At the r2SCAN+D3(BJ) level, Rb2NaRhBr6 [No. 164] shows a V/N of 31.6 Å³ per atom.
At the DFT (r2SCAN) level, Na2HgSnS4 [No. 82] shows a θD^el of 164.7 K.
At the MACE-MPA-0 (machine-learned potential) level, V2Ru [No. 12] shows a V/N of 13.5 Å³ per atom.
At the hybrid DFT (HSE06) level, Bi2TeS [No. 160] shows a theoretical band gap of 0.00 eV.
According to hybrid DFT (HSE06), NbMo5 [No. 65] (remark: doubtful: it includes the strain energy of another functional's geometry) has a heat of formation of -0.06 eV/atom.
According to DFT (r2SCAN), Ba2Ga4TeSe7 [No. 6] has a V/N of 30.2 Å³ per atom.
At the DFT (PBEsol) level, zinc blende cobalt mononitride (-1.5% uniaxial strain along [110]) shows a density of electronic states g(E) within roughly 0.2 eV on either side of the Fermi level of 0.705 states/eV per atom, a mean carrier speed at the Fermi energy of 5.032 10⁵ m/s, an E(ε) − E(0) of 1.080 meV/atom and a σ (uniaxial, tension positive) of -2.514 GPa.
According to DFT (PBEsol), Ta3TiN2 [No. 156] has a resistivity ρ at 300 K of 19.3 μΩ cm.
At the r2SCAN+SOC level, Y3Sc2AlN6 [No. 123] shows a V/N of 12.8 Å³ per atom.
At the hybrid DFT (HSE06) level, SnPbGe2Si8 [No. 1] shows a theoretical band gap of 0.70 eV.
According to PET-OMAD-S (machine-learned potential), RbNaZn2As2 [No. 99] has a V/N of 23.9 Å³ per atom.
According to hybrid DFT (HSE06), Rb2AgRhH6 [P-3m1] (-4.5% biaxial strain in the (0001) plane) has a theoretical band gap of 3.43 eV.
At the HISS level, Hf4CN3 [No. 164] shows a theoretical band gap of 0.00 eV.
At the SevenNet-0 (machine-learned potential) level, CaZn2Al2 [I4/mmm] shows a V/N of 19.6 Å³ per atom.
According to DFT (PBEsol), Ba2Bi2O2S3 [C2/m] (-0.75% biaxial strain in the (100) plane) has a wavenumber of the lowest-lying optical phonon at the Brillouin zone centre (negative if imaginary) of 50.21 1/cm, an average ε∞ of 7.953 and a n_avg (long-wavelength limit, mean over directions) of 2.820.
At the DFT (PBEsol) level, LiNb3O8 [Cm] (remark: without LO-TO splitting) shows a highest phonon wavenumber at q = 0 (without LO–TO splitting) of 947 1/cm.
According to DFT (r2SCAN), NiAs-type aluminium phosphide [No. 194] has a lattice parameter a of 3.594 Å, a lattice parameter c of 5.717 Å, a calculated density of 3.010 g/cm3 and a mean distance to the closest neighbouring atom of 2.520 Å. Experiment gives AlP (cubic, F-43m) a density of 2.4 g/cm³ (300 K).
At the DFT (r2SCAN) level, copper aluminium diselenide [No. 84] shows a calculated density of 3.908 g/cm3, a mean distance to the closest neighbouring atom of 2.306 Å, a lattice parameter a of 5.857 Å, a lattice parameter c of 6.155 Å and a mean bond length between the Cu site and its 2 nearest neighbours of 2.268 Å. Experimentally, CuAlSe2 (chalcopyrite, I-42d) has a density of 4.7 g/cm³.
According to DFT-LDA, KMgBi [No. 129] (at 4 GPa) has a theoretical lowest direct bandgap of 0.939 eV. When KMgBi (P4/nmm) at ambient pressure is measured, the band gap is 0.02 eV (single crystal, 5.2 K, scanning tunnelling spectroscopy).
According to MS2, Rb2SeF4Br2 [I4/mmm] has a theoretical lowest direct bandgap of 2.241 eV.
At the DFT (r2SCAN) level, Ir2RhAl3 [No. 65] (-1% biaxial strain in the (001) plane) (remark: without LO-TO splitting) shows a highest phonon wavenumber at q = 0 (without LO–TO splitting) of 373 1/cm.
At the BEEF-vdW level, Pd8SnGe [C2/m] shows a V/N of 17.6 Å³ per atom.
According to optB88-vdW, BiSeO [No. 139] (remark: doubtful) has a CBM effective mass of 0.27 mₑ.
According to r2SCAN+rVV10, MgHgTe2 [No. 115] has a V/N of 34.1 Å³ per atom.
According to hybrid DFT (HSE06), RuGe2 [No. 12] (at 20 GPa) has a V/N of 13.9 Å³ per atom.
According to r2SCAN-L, TiNb2Si2C5 [No. 160] has a heat of formation of -0.05 eV/atom.
According to DFT-LDA, Ga3NPAs [No. 44] (remark: doubtful: it includes the strain energy of another functional's geometry) has a heat of formation of -0.33 eV/atom.
At the MACE-MPA-0+D3(BJ) (machine-learned potential) level, Ba4Sn2SeS7 [P1] shows a heat of formation of -1.54 eV/atom.
At the SCAN level, L11 PtCu (+4.5% biaxial strain in the (11-20) plane, other dimensions held) shows a density of electronic states g(E) within roughly 0.2 eV on either side of the Fermi level of 0.446 states/eV per atom and a mean carrier speed at the Fermi energy of 7.348 10⁵ m/s.
At the PET-OMat-S (machine-learned potential) level, Hf3Al5B [No. 155] (remark: doubtful: the cell and its end members may not have kept one structure) shows a ΔH_mix relative to HfB2 (P6/mmm) and HfAl2 (P6/mmm) of 242.4 meV/atom.
At the DFT (PBEsol) level, Si5C3 [No. 121] shows a V/N of 12.4 Å³ per atom.
At the DFT (PBEsol) level, Zn2ScPd2 [C2/m] shows a heat of formation of -0.63 eV/atom.